DFT results

GGA-PBE run on Ag, thin film exposing the (0001) face, around 14 angstroms thick, outermost silver swapped out for rhodium (remark: doubtful) finished: highest spin magnetic moment among all atomic sites = 0.662 μ_B
r²SCAN run on ordered Ge2.5Si0.5N4 (I-4), In(Ge) (site 2 of 2), substituted fraction x = 1/10 (remark: doubtful) finished: highest spin magnetic moment among all atomic sites = 0.437 μ_B
r²SCAN run on H4MnO2Cl2 (C2/m) (remark: not the ground state) finished: highest spin magnetic moment among all atomic sites = 4.554 μ_B
r2SCAN+rVV10 run on NiPS3 (C2/m), sheet, 2 layers (remark: not the ground state) finished: highest spin magnetic moment among all atomic sites = 1.408 μ_B
GGA-PBE run on Fe3InO6 (R3) finished: highest spin magnetic moment among all atomic sites = 3.716 μ_B
HSE run on CrAgTe2 (P-3m1), (11-20) slab, 4.2 Å thick layer finished: highest spin magnetic moment among all atomic sites = 3.653 μ_B
PW91 run on trirutile VTa2O6 (remark: not the ground state) finished: highest spin magnetic moment among all atomic sites = 2.248 μ_B
LDA run on RhTiCl6 (C2) finished: highest spin magnetic moment among all atomic sites = 0.392 μ_B
PBE+U run on HfNbZrTiO8 (Pm) finished: highest spin magnetic moment among all atomic sites = 0.880 μ_B
r2SCAN+rVV10 run on H4FeMnO4 (P2/m), nanosheet, 2-layer (remark: not the ground state) finished: highest spin magnetic moment among all atomic sites = 4.266 μ_B
r2SCAN+rVV10 run on CrSiTe3 (R-3) finished: highest spin magnetic moment among all atomic sites = 3.137 μ_B; vs experimental value: ordered moment 2.86 μB (layered rhombohedral, single crystal, for Cr, 2 K, dc magnetization)
HSE run on Cr5Te3S5 (Cm) finished: highest spin magnetic moment among all atomic sites = 3.022 μ_B
HSEsol run on TiFeCl6 (R3) finished: highest spin magnetic moment among all atomic sites = 3.624 μ_B
HSE run on RhK2F6, thin film exposing the (10-10) face, slab thickness of about 10 Å finished: highest spin magnetic moment among all atomic sites = 0.794 μ_B
HSE03 run on TiNbO4 (I-4m2) finished: highest spin magnetic moment among all atomic sites = 0.452 μ_B
LDA run on CuNa2F4 (P21/c) finished: highest spin magnetic moment among all atomic sites = 0.693 μ_B
r²SCAN run on ordered LuTa0.5Nb0.5O4 (P2), Br(O) (site 1 of 4), substituted fraction x = 1/16 (remark: doubtful) finished: highest spin magnetic moment among all atomic sites = 0.381 μ_B
GGA-PBE run on ordered MgSn0.5Si0.5N2 (I-4), V(Si)^{0}, periodic cell with 32 atoms (remark: doubtful) finished: highest spin magnetic moment among all atomic sites = 0.560 μ_B
r²SCAN run on TiCoO3 (R-3), (0001) slab, 9.3 Å thick layer finished: highest spin magnetic moment among all atomic sites = 2.529 μ_B
SCAN run on Co3O4 (I41/amd) finished: highest spin magnetic moment among all atomic sites = 2.551 μ_B; vs experimental value: Co3O4 (normal spinel, Fd-3m): ordered moment 3.02 μB (for Co)
GGA-PBE run on AlIn2N3 (P3m1), Hg(Al), substituted fraction x = 1/4 finished: highest spin magnetic moment among all atomic sites = 0.077 μ_B
LDA run on rhombohedral CrBr3, nanosheet, 1 layer thick finished: highest spin magnetic moment among all atomic sites = 3.227 μ_B
PBE+U run on spinel Cr2CdS4 finished: highest spin magnetic moment among all atomic sites = 3.120 μ_B; vs experimental value: ordered moment 3 μB (normal cubic spinel, single crystal, for Cr, 2 K, SQUID magnetometry)
GGA-PBEsol run on PrPt4In (F-43m) finished: highest spin magnetic moment among all atomic sites = 1.824 μ_B, mean density of states in a window of roughly ±0.4 eV centred on E_F = 1.403 states/eV per atom, spin polarization near E_F = 68.18 %
GGA-PBEsol run on hexagonal Gd2O3 (P-3m1) finished: highest spin magnetic moment among all atomic sites = 6.878 μ_B
GGA-PBE run on Cu2Sb-type AlMnGe (P4/nmm), (001) slab, 5.8 Å thick layer finished: highest spin magnetic moment among all atomic sites = 2.161 μ_B
GGA-PBE run on CoMoSi (F-43m) finished: highest spin magnetic moment among all atomic sites = 0.350 μ_B
HSE03 run on FeScCl6, nanosheet finished: highest spin magnetic moment among all atomic sites = 4.098 μ_B
HSE run on ordered CrI0.5ClBr1.5, nanosheet finished: highest spin magnetic moment among all atomic sites = 3.052 μ_B
PBE0 run on InAl2As3 (P3m1), neutral As vacancy (next to 3 Al and 1 In), 54-atom cell finished: highest spin magnetic moment among all atomic sites = 0.026 μ_B
GGA-PBE run on Ag2ReCl6 (R-3) (remark: not the ground state) finished: highest spin magnetic moment among all atomic sites = 2.509 μ_B
GGA-PBEsol run on CeB6 (Pm-3m) finished: highest spin magnetic moment among all atomic sites = 0.512 μ_B; vs experimental value: ordered moment 0.7 μB (CaB6 type, for Ce, 1.3 K)